First-principles data

Crystal & Symmetry & Case & Theory & Remark & Result & experimental value \\
\hline
Sc2Pd2AgAu & Amm2, no. 38 & - & MS-PBEl & - & atomic volume 17.7 A^3/atom & - \\
Nb6PdRh & Pm-3 & - & r2SCAN & - & E_f -0.25 eV per atom & - \\
La3Y3Al2C2 & Fmmm, no. 69 & - & r2SCAN & - & atomic volume 25.9 A^3/atom & - \\
HfSnPt2Se8 & P2/m, no. 10 & uniaxial strain ∥ [100]: -2.4% & HSE06+D3(BJ) & - & calculated E_g^dir 1.016 eV; elastic strain energy 4.091 meV per atom; longitudinal stress in uniaxial tension (+) or compression (−) -2.465 GPa & - \\
ZrTi3Si4 & Cm, no. 8 & uniaxial strain ∥ [100]: -1% & r2SCAN & - & lattice constant a 7.111 Å; unit-cell parameter b 7.308 Å; c-axis length 5.087 Å; crystal density 4.656 g/cm^3; average nearest-neighbor distance 2.492 Å; shortest Zr nearest-neighbour distance 2.622 Å & - \\
Pb2AlTaO6 & Fm-3m, no. 225 & under 1.5 GPa & PBEsol & without LO-TO splitting & ω_max(Γ) 835 cm-1 & - \\
Li2HgSiS2Se2 & C2, no. 5 & - & HSE06 & - & atomic volume 22.2 A^3/atom & - \\
In2Ga2PNAs2 & Pm & - & PBEsol+D3(BJ) & doubtful: it includes the strain energy of another functional's geometry & energy relative to the composition-weighted average of InGaNAs and InGaPAs in their Pmn21 forms 25.28 meV per atom & - \\
2H-ScCuO2 & - & uniaxial strain ∥ [1-100]: -1% & SevenNet-0 (machine-learned potential) & - & atomic volume 13.0 A^3/atom & unstrained ScCuO2 (P63/mmc): volume 12.79 Å³/atom (300 K, diffraction) \\
CaMg2PdPt & Cmcm & - & r2SCAN & - & average bond length from Pd to its 5 closest atoms 2.656 Å & - \\
H2SeCl & P1, no. 1 & - & rVV10 & - & atomic volume 19.1 A^3/atom & - \\
CrNiP & P-62m, no. 189 & - & rVV10 & - & total magnetic moment per atom 0.79 μ_B/atom & CrNiP (Pnma): net moment 0.272 μB/atom (with 9.7% by weight of a second CrNiP phase, at 4.2 K, from an Arrott plot of magnetisation, on a polycrystal) \\
Y2O2Te & I4/mmm, no. 139 & uniaxial strain ∥ [100]: -0.8% & PBEsol & - & elastic strain energy 0.696 meV per atom; longitudinal stress in uniaxial tension (+) or compression (−) -1.434 GPa & - \\
Th2N2Se & P-3m1, no. 164 & uniaxial strain ∥ [1-100]: -2% & LAK & - & atomic volume 20.8 A^3/atom & - \\
BaCaBiSbO6 & R3, no. 146 & - & r²SCAN+D3(BJ)-ATM & - & atomic volume 14.8 A^3/atom & - \\
wurtzite-derived Zn3MoN4 & - & - & PBEsol & - & atomic volume 12.0 A^3/atom & volume 12.33 Å³/atom (295 K, diffraction) \\
Y2Fe2CSi2 & C2/m & at 1.5 GPa & r2SCAN & - & lattice constant a 10.49 Å; unit-cell parameter b 3.903 Å; c-axis length 6.708 Å; crystal density 5.608 g/cm^3; average nearest-neighbor distance 2.135 Å; shortest Y nearest-neighbour distance 2.556 Å & - \\
RuGa2 & Fddd, no. 70 & under 9 GPa & HSE03 & - & calculated E_g^dir 1.467 eV & - \\
CuGaSiO4 & Imma, no. 74 & - & r2SCAN & - & crystal density 5.527 g/cm^3; average nearest-neighbor distance 1.747 Å; lattice constant a 5.538 Å; unit-cell parameter b 6.244 Å; c-axis length 7.832 Å; mean Ga-site bond distance (CN = 6) 2.047 Å & - \\
PbHgS2 & C2/m & - & HSE06 & - & calculated bandgap energy 0.54 eV & - \\
Na2MnSnS4 & I-4, no. 82 & - & SCAN+rVV10 & - & largest atomic spin magnetic moment 4.371 μB & - \\
CdZn2HgSeTe3 & Cm & - & N12 & - & average electron effective mass 0.04 mₑ & - \\
RbClF2 & R-3m, no. 166 & - & r²SCAN+D4 & - & E_f -1.83 eV per atom & - \\
CaLi2SiSTe3 & Cm & - & DD-PBE0 & - & calculated bandgap energy 1.94 eV & - \\